vdW-DF-cx run on orthorhombic Zn3PdNi2Sc6 (No. 65) finished: mean density of states in a window of roughly ±0.4 eV centred on E_F = 0.719 states/eV per atom
HISS run on Nb2CrMn (Fm-3m), +1% uniaxial strain along [001] finished: mean density of states in a window of roughly ±0.2 eV centred on E_F = 0.494 states/eV per atom, Fermi-surface average of v_F = 5.924 10⁵ m/s, E_strain = 1.808 meV/atom, longitudinal stress in uniaxial tension (+) or compression (−) = 4.043 GPa
HSE06 run on monoclinic ordered PbMnS1.5Te0.5 (No. 6) (remark: not the ground state) finished: mean Mn-site bond distance (CN = 4) = 2.570 angstrom
HSE06 run on orthorhombic CuPSe (No. 62) (remark: doubtful: it includes the strain energy of another functional's geometry) finished: formation enthalpy = -0.21 eV per atom
MACE-MPA-0 (machine-learned potential) run on tetragonal Ti2ZrScAs2 (No. 107), lattice parameters set to ScZrTi2Sb2 values (remark: without LO-TO splitting) finished: highest phonon wavenumber at q = 0 (without LO–TO splitting) = 200 cm-1
HSE03 run on Ti2CGe MAX phase (No. 194), +1.5% biaxial strain in (10-10), no Poisson relaxation finished: computed band gap = 0.00 eV; vs experiment: unstrained Ti2CGe (P63/mmc): band gap 0 eV (a metal, no gap)
WC run on V2Fe (P-3m1), at 2.5 GPa finished: mean density of states in a window of roughly ±0.2 eV centred on E_F = 0.597 states/eV per atom
r²SCAN run on triclinic KB3S5 (No. 1) finished: unit cell dimension a = 5.481 angstrom, lattice constant b = 6.072 angstrom, cell length c = 6.206 angstrom, D_calc = 2.050 g/cm3, mean nearest-neighbor separation = 1.977 angstrom
r²SCAN run on rhombohedral Al2S3 (aluminium sulphide) (No. 148) finished: softest optical mode frequency at q = 0 (negative if unstable) = 171.8 cm-1, κ_ph ∥ c at room temperature = 5.424 W/m·K
GGA-PBEsol run on tetragonal In2BaSe4 (No. 97) finished: mean atomic volume = 30.3 Å^3/atom
r²SCAN run on orthorhombic In4P3Bi (No. 38), lattice parameters set to In4As3Bi values finished: softest optical mode frequency at q = 0 (negative if unstable) = 32.98 cm-1
r²SCAN run on TiVGe (I4/mmm) finished: mean atomic volume = 15.0 Å^3/atom
HSE06 run on tetragonal Cu2ZnSnS4 (copper zinc tin sulfide) (No. 121) finished: computed band gap = 1.16 eV
HSE06 run on trigonal Cu3KSSe (No. 156) finished: computed band gap = 2.48 eV
MACE-MPA-0 (machine-learned potential) run on HfFeNiSi2 (I-4m2) finished: C44 = 84.32 GPa, Poisson's ratio (Hill) = 0.304, polycrystalline longitudinal elastic wave velocity v_l = 5.712 km s⁻¹, shear sound speed (polycrystalline) = 3.028 km s⁻¹, Debye temperature from elastic wave velocities = 421.5 K
MACE-MPA-0 (machine-learned potential) run on monoclinic ordered Ba0.5Ca0.5InAs0.5P0.5 (No. 12) finished: Voigt–Reuss–Hill shear modulus = 15.99 GPa, Hill-averaged Young's modulus = 41.21 GPa, Poisson's ratio (Hill) = 0.288, polycrystalline longitudinal elastic wave velocity v_l = 3.331 km s⁻¹, shear sound speed (polycrystalline) = 1.817 km s⁻¹, Debye temperature from elastic wave velocities = 195.7 K
r²SCAN run on rhombohedral Ba4N2HBr (No. 166), +1.5% (0001) biaxial strain finished: strain component in the direction normal to (0001) = -1.090 %
r²SCAN+D3(BJ)-ATM run on cubic AlLiK2H6 (No. 225), +1.6% biaxial strain in (001), no Poisson relaxation (remark: without LO-TO splitting) finished: highest phonon wavenumber at q = 0 (without LO–TO splitting) = 1512 cm-1
GGA-PBEsol run on cubic Lu2BaO4 (No. 227) finished: formation enthalpy = -3.32 eV per atom
LDA+U run on hexagonal TiO3 (No. 182), lattice parameters set to IrO3 values (remark: doubtful: the run may have ended in a false, metastable or unconverged electronic or spin state) finished: mean density of states in a window of roughly ±0.2 eV centred on E_F = 1.568 states/eV per atom, maximum spin magnetic moment on a single atom = 0.000 μB
PET-OMat-S (machine-learned potential) run on Si3GeSn2 (P3m1) finished: softest optical mode frequency at q = 0 (negative if unstable) = 49.80 cm-1
PET-MAD-S 1.6 (machine-learned potential) run on La2Al2Te (R-3m) finished: bulk elastic modulus = 56 GPa
MACE-MPA-0 (machine-learned potential) run on NaScPb2O6 (R3) finished: C44 = 47.08 GPa, Poisson's ratio (Hill) = 0.285, polycrystalline longitudinal elastic wave velocity v_l = 4.790 km s⁻¹, shear sound speed (polycrystalline) = 2.628 km s⁻¹, Debye temperature from elastic wave velocities = 362.9 K
Stillinger-Weber (force field) run on ZnCd3Te4 (R3m) finished: softest optical mode frequency at q = 0 (negative if unstable) = 34.43 cm-1